full-Heusler Co2MnSn
functional: RPA@PBEsol
remark: doubtful: it includes the strain energy of another functional's geometry
formation energy: -0.17 eV per atom
lab value: formation enthalpy = -62.41 kJ/mol (powder, 298 K, high-temperature direct synthesis calorimetry)

B3AlP2As2 (R3m)
functional: TASK
density of states within about 0.2 eV of the Fermi level: 0.072 states/eV per atom

Ba2Sr2Zn (P4/mmm)
functional: rMS-RPBEl
density of states within about 0.2 eV of the Fermi level: 1.324 states/eV per atom

NiPd5 (P-62m)
functional: DFT-r2SCAN
remark: doubtful: two programs disagree under PBEsol
density: 11.31 g/cm³
mean distance to the nearest neighbour: 2.697 Å
lattice constant a: 4.698 Å
mean distance from the Ni site to its 12 nearest neighbours: 2.729 Å

AgAu5Zn2 (I4/mmm)
functional: DFT-r2SCAN
formation energy: -0.12 eV per atom

Sr2PbO4 (I4/mmm)
functional: DFT-r2SCAN
hole mass (harmonic mean over directions): 0.658 m_e

Fr2ZnF5 (P4/mmm), +2% uniaxial strain along [110], other dimensions held
functional: DFT-HSE06
remark: without LO-TO splitting
highest zone-center phonon: 469 cm⁻¹

Sc4Se4TeS (C2/m)
functional: DFT-HSE06
remark: doubtful: it includes the strain energy of another functional's geometry
energy of mixing from Sc2Se2Te and Sc2Se2S in the Immm structure: 27.98 meV/atom

HfAu4Al3 (P4/mmm)
functional: HISS
density of states within about 0.2 eV of the Fermi level: 0.198 states/eV per atom

PtCo2Al (I-4m2)
functional: DFT (LDA)
magnetic moment: 0.63 μB per atom

AgLiCu2Br4 (I222), lattice fixed to that of KLiCu2Br4
functional: MS-PBEl
computed band gap: 0.74 eV

Li6Br2ICl3 (P1)
functional: PET-OMat-S+D3(BJ) (machine-learned potential)
shear modulus (Hill average): 6.83 GPa
Young's modulus (Hill average): 18.74 GPa
highest zone-centre vibration of the computed cell: 404.3 cm⁻¹
energy of mixing from Li3BrI2 and Li3BrCl2 in the Imm2 structure: 8.337 meV/atom
Poisson's ratio (Hill average): 0.372
longitudinal speed of sound in a polycrystal: 3.554 km/s

CaAl3 (Fm-3m)
functional: DFT-PBEsol
remark: without LO-TO splitting
highest zone-center phonon: 274 cm⁻¹

B2 NiMn, uniaxial [111] strain of +1.5%
functional: HISS
remark: without LO-TO splitting
highest zone-center phonon: 262 cm⁻¹

Y4GaAs5 (Imm2)
functional: DFT-HSE06
computed band gap: 1.90 eV

VNO2F6 (Cmmm)
functional: rVV10
remark: without LO-TO splitting
highest zone-center phonon: 2319 cm⁻¹